Computed values

## MgWN2 (space group P63/mmc)
r2SCAN+SOC results
me*: 0.48 m_0

## La2Ni2Au (space group Cmmm)
PBEsol+DMFT results
computed energy gap: 0.00 eV

## HfV2Ta6C6 (space group Immm), (010)-plane biaxial strain: -2.4%
PBEsol results
ΔE vs. the undeformed cell: 23.65 meV/atom
mean in-plane normal stress in the tension-positive convention: -13.40 GPa

## NaSeO4 (space group P-1)
HSE06 results
computed minimum vertical band gap: 5.502 eV
optical transition energy (median): 11.83 eV

## Fe2Ru9Cu (space group P4/mmm), (001)-plane biaxial strain: -1.5%
r2SCAN results
remark: doubtful
near-Fermi-level density of states (DOS, window half-width ≈ 0.4 eV): 0.997 states/eV per atom
spin polarization near the Fermi level: -4.47 %
largest on-site spin moment: 2.620 μB
ΔE vs. the undeformed cell: 8.013 meV/atom
mean in-plane normal stress in the tension-positive convention: -6.183 GPa

## Te2Se (space group R3m), +2.4% biaxial (0001) strain at constant perpendicular cell length
rev-vdW-DF2 results
computed minimum vertical band gap: 0.578 eV

## NaGaCl3Br (space group Cm), Cm order with 50% unlike pairs
DD-RSH-CAM results
remark: doubtful: a label or description may not fit the structure that was computed
computed energy gap: 7.30 eV

## K2Fe2AlGaH12 (space group C2), -1.5% biaxial strain in the (001) plane
r2SCAN results
ΔE vs. the undeformed cell: 1.657 meV/atom
mean in-plane normal stress in the tension-positive convention: -1.536 GPa

## Ba2Au2Zn (space group C2/m), (001)-plane biaxial strain: -1.6%
PET-OMAD-S (machine-learned potential) results
V/N: 28.8 A^3/atom

## HfC (space group Fm-3m), on the lattice of TiC
PBEsol results
near-Fermi-level density of states (DOS, window half-width ≈ 0.2 eV): 0.124 states/eV per atom

## RuCo4Ni3 (space group Pmm2)
AM05 results
remark: doubtful: it includes the strain energy of another functional's geometry
ΔHf: 0.07 eV atom⁻¹

## NaYSSe (space group R3m)
r2SCAN results
harmonic mean of the directional hole effective masses: 0.573 m_0
optical transition energy (median): 6.248 eV

## La3Ni2N6 (space group I4/mmm), pressurized to 3 GPa
PBEsol+DMFT results
largest screened d-shell local moment in the paramagnetic phase: 0.036 μB
largest instantaneous d-electron local moment: 1.106 μB
quasiparticle mass enhancement factor m*/mb: 1.035

## AgCu2Al (space group P4/mmm)
LDA results
ΔHf: -0.11 eV atom⁻¹

## LaAg7O12 (space group Im-3)
PBEsol results
V/N: 12.0 A^3/atom

## TaNbW2 (space group Pmmm), (001)-plane biaxial strain: +3%
HSE06 results
computed energy gap: 0.00 eV

## CF2OS (space group P21/c)
rVV10 results
remark: doubtful
a: 5.717 Å
lattice constant c: 6.478 Å

## KHI2 (space group R-3m)
PET-OMat-S+D3(BJ) (machine-learned potential) results
V/N: 44.5 A^3/atom

## ZrMnZn3Hg (space group R3m), +1.6% strain applied along the [0001] axis
MVS results
near-Fermi-level density of states (DOS, window half-width ≈ 0.2 eV): 0.574 states/eV per atom
spin polarization near the Fermi level: -19.45 %
largest on-site spin moment: 3.759 μB

## Zn4O3S (space group I-42m)
CAM-B3LYP results
V/N: 13.6 A^3/atom

## laitakarite (Bi4Se3) (space group R-3m)
rVV10 results
V/N: 31.9 A^3/atom
observed: volume 30.08 Å³/atom (diffraction)

## Ni5Sn2 (space group P4/mmm), on the lattice of Pt5Sn2
r2SCAN results
near-Fermi-level density of states (DOS, window half-width ≈ 0.2 eV): 0.674 states/eV per atom
modulus of rigidity (Hill average): 23.28 GPa
Young's modulus E in the Hill approximation: 54.65 GPa
C11: 52.53 GPa
C12: 9.46 GPa
C13: 18.55 GPa

## MgHg2Cd2Te5 (space group R3m), lattice fixed to that of MgHg2Zn2Te5
PBEsol results
remark: doubtful: the gap is so narrow that the bands may be inverted
harmonic mean of the directional hole effective masses: 0.087 m_0

## Ca2WO4 (space group I4/mmm)
r2SCAN results
V/N: 13.1 A^3/atom